Cr3P (space group I-42m); DFT-PBEsol; average volume per atom: 11 Å³/atom
Mg3Ir (space group P63/mmc); DFT (LDA); average volume per atom: 17 Å³/atom [experimental value: volume = 18.43 Å³/atom (diffraction)]
MgZnO2 (space group P3m1), +2.4% uniaxial strain along [0001]; rigid-ion Morse (force field); average volume per atom: 12 Å³/atom
In2Ca2O5 (space group Ima2); SevenNet-l3i5 (machine-learned potential); average volume per atom: 15 Å³/atom